Computed values

Crystal	Symmetry	System	Theory	Remark	Highest phonon wavenumber at q = 0 (without LO–TO splitting) [cm^-1]	experimental value
Cs2NaGaBr6	Fm-3m	on the lattice of Cs2NaInBr6	r2SCAN+D3(BJ)-ATM	without LO-TO splitting	173	-
Ti3Te2	I4/mmm	on the lattice of Hf3Te2	optPBE-vdW	without LO-TO splitting	283	-
wurtzite ZnTe	P6_3mc	+1.5% biaxial strain in the (10-10) plane	r2SCAN meta-GGA	without LO-TO splitting	174	unstrained ZnTe (zinc blende, F-43m): highest zone-centre phonon 177 cm⁻¹ (single crystal, 300 K, off-resonance Raman)
Au6LiAg	Cmmm	+0.75% uniaxial strain along [010]	r2SCAN meta-GGA	without LO-TO splitting	270	-
Hg2ZnSSe2	P3m1	-	Stillinger-Weber (force field)	without LO-TO splitting	412	-
Fr2NbSeCl5	I4mm	+3% uniaxial strain along [001]	r2SCAN meta-GGA	without LO-TO splitting	337	-
GdGaAl3	I4mm	-	r2SCAN meta-GGA	without LO-TO splitting	374	-
ordered InP0.75Sb0.25	P3m1	-	GGA-PBEsol	without LO-TO splitting	318	-
Ba2LaNbO6	I4/m	-0.8% uniaxial strain along [100]	r2SCAN meta-GGA	without LO-TO splitting	769	-
tetragonal PtS	-	-	CHGNet 0.3.0 (machine-learned potential)	without LO-TO splitting	209	-
WTi4C5	I4/m	-	GGA-PBEsol	without LO-TO splitting	688	-
In2Ga2BAs5	I-4m2	+1.5% uniaxial strain along [110]	GAM	without LO-TO splitting	508	-
Sc2SnO5	Cmc2_1	-	r2SCAN meta-GGA	without LO-TO splitting	696	-
PbCd2S2Se	Cmc2_1	-	DFT-LDA	without LO-TO splitting	295	-
Sr2SbCl	R-3m	-	GGA-PBEsol	without LO-TO splitting	138	-
Bi2O2Se	I4/mmm	+4.5% shear strain between [001] and [110]	AM05	without LO-TO splitting	442	-
ZrCo2P2	P-3m1	+3% uniaxial strain along [11-20]	r2SCAN meta-GGA	without LO-TO splitting	403	-
ordered Ge0.125Si0.875	Cm	on the lattice of SnSi7	PET-OMat-S (machine-learned potential)	without LO-TO splitting	470	-
Ba2SiSe5	Cm	-	SevenNet-l3i5 (machine-learned potential)	without LO-TO splitting	429	-
CsRbLi2S2	P4mm	-	SevenNet-l3i5 (machine-learned potential)	without LO-TO splitting	357	-
FeCoNi2	P4/mmm	-	HISS	doubtful: it relaxed to a cell whose proportions differ from the given one's by over 8%; without LO-TO splitting	301	-
Ti2CoIn	F-43m	-	GGA-PBEsol	without LO-TO splitting	263	-
In2NAs	P3m1	-	PET-OMat-S (machine-learned potential)	without LO-TO splitting	488	-
GaB3N2P2	Imm2	-	GFN1-xTB (tight binding)	without LO-TO splitting	1209	-
Zr2RuVN4	P3m1	-	GGA-PBEsol	without LO-TO splitting	647	-
HgZnCdSe3	Cc	+1% uniaxial strain along [010]	Stillinger-Weber (force field)	without LO-TO splitting	309	-
Ir3Ga2Al	P4/mmm	-	PET-OMat-S (machine-learned potential)	without LO-TO splitting	348	-
SiSn	P63mc	-	GGA-PBEsol	without LO-TO splitting	347	-
ordered PbGe0.6Si0.4	R3m	-	SevenNet-0 (machine-learned potential)	without LO-TO splitting	344	-
K2CrO2	P-3m1	-	r2SCAN meta-GGA	without LO-TO splitting	565	-
In5NP2As2	R3m	-	MACE-MPA-0 (machine-learned potential)	without LO-TO splitting	515	-
InSbS3	C2/m	+1% biaxial strain in the (100) plane	PET-MAD-S 1.6+D3(BJ) (machine-learned potential)	without LO-TO splitting	317	-